Within optB88-vdW, a 2D sheet of NaH3O2 in Pbca, orthorhombic (1-layer) is found to have an ionization potential of 5.99 eV.
Within r²SCAN+SOC, the (001) surface of Y3PSb2 in I4/mmm (8.9 Å film) (remark: doubtful: it includes the strain energy of another functional's geometry) is found to have a surface energy of 0.47 J/m2.
Within r²SCAN, a Li atom occupying a Cu lattice site (Li_Cu) (8-fold site) in Sn4Cu3MgCa2 in C222, orthorhombic (site fraction 1/9) (remark: doubtful: it includes the strain energy of another functional's geometry) is found to have a substitution energy of -0.59 eV.
Within DFT-LDA, the (001) face of Al7Ag4 in C2/m, monoclinic (13.1 Å thin film) (remark: doubtful: it includes the strain energy of another functional's geometry) is found to have a surface energy of 1.25 J/m2.
The (100) face of Ga2MgSiN4 in I-42m, tetragonal (4.5 Å thin film) was studied in PBEsol+D3(BJ) (remark: doubtful: it includes the strain energy of another functional's geometry), where its surface energy equals 3.65 J/m2.
Experimentally, Co (hcp, P63/mmc) has a work function of 5.1 eV ((0001) face, 300 K, photoemission). The (0001) face of Co in P6/mmm, hexagonal (10.4 Å thin film) was studied in r²SCAN, where its work function equals 4.22 eV.
Within HSE06+D3(BJ), a Ge atom occupying a C lattice site (Ge_C) in AgNCO in P21/m, monoclinic (doped with 6.25% germanium) (remark: doubtful: the cell isn't fully relaxed) is found to have a calculated widest gap near the Fermi level of 3.660 eV and a calculated gap between filled and empty levels of 3.660 eV.
Within r²SCAN-L, a sheet of In3Ga3STe5 (remark: doubtful) is found to have an ionization potential of 5.31 eV.
SnLiRbBr5Cl in P1, triclinic was studied in SCAN (remark: doubtful: it includes the strain energy of another functional's geometry), where its formation energy equals -1.41 eV/atom.
A neutral Al vacancy (5-fold site) in La3Au8Al3 in P-1 (28-atom cell) was studied in r²SCAN, where its mean outward shift of the defect site's first shell of neighbours equals 0.057 Å and its largest shift of a host atom equals 0.276 Å.
SnMnSe4 in P2/m, monoclinic was studied in r²SCAN+rVV10, where its formation energy equals -0.53 eV/atom.
The (11-20) face of CuAgCo2 in R3m, rhombohedral (6.5 Å thin film) was studied in HSE, where its calculated band gap equals 0.00 eV.
Co2SrN2 in I4/mcm, tetragonal was studied in r²SCAN (remark: doubtful: the cell is unstable against strain in DFT), where its elastic constant C11 equals 244.2 GPa, its elastic constant C12 equals 309.8 GPa, its elastic constant C13 equals 29.21 GPa, its elastic constant C33 equals 89.78 GPa and its elastic constant C44 equals 14.33 GPa.
Within r²SCAN+SOC, the (101) face of B11 AgTi (5.4 Å thin film) is found to have a work function of 3.88 eV.
The (11-20) surface of Ti3InS6 in R-3 (5.8 Å film) was studied in HSE (remark: doubtful), where its calculated smallest direct gap equals 0.430 eV.
Within r²SCAN, a Ti atom occupying a vanadium lattice site (Ti_V) in Ni9VMg2 in P4/mmm, tetragonal (site fraction 1/4) is found to have a net spin moment of the cell of 9.825 μB and a largest spin moment on one atom of 0.562 μB.
Within HSE, a P atom occupying a N lattice site (P_N) in GaHf3N2 in P63/mmc, hexagonal (site fraction 1/16) is found to have a substitution energy of 2.79 eV.
Within GGA-PBEsol, Ta2Ru2GaAl in Amm2 (remark: doubtful: it relaxed to a cell whose proportions differ from the given one's by over 8%) is found to have a volume of 14.9 Å³/atom.
The (100) face of Zn2CdTe3 in Cmc21, orthorhombic (13.1 Å thin film) was studied in PET-OMat-S (machine-learned potential), where its surface energy equals 0.18 J/m2.
The (11-20) face of NiCo2Ru in R3m, rhombohedral (5.1 Å thin film) was studied in r²SCAN, where its density of states within about 0.2 eV of the Fermi level equals 0.993 states/eV per atom, its spin polarisation near the Fermi level equals -19.83 % and its largest spin moment on one atom equals 2.098 μB.
The (11-20) surface of Ta2NbWC2 in P3m1 (9.3 Å film) was studied in PET-OMat-S (machine-learned potential), where its surface energy equals 3.17 J/m2.
Co substituting for Sn in Au5Sn in R32 (1 in 4) was studied in rev-vdW-DF2 (remark: doubtful), where its density of states within about 0.4 eV of the Fermi level equals 0.453 states/eV per atom.
Within GGA-PBEsol, the (11-20) face of Pd3Co3Fe2 in P3m1, trigonal (5.3 Å thin film) is found to have a work function of 4.60 eV.
Al3Ga2Zn2 in C2/m, monoclinic was studied in r²SCAN+SOC, where its formation energy equals 0.07 eV/atom.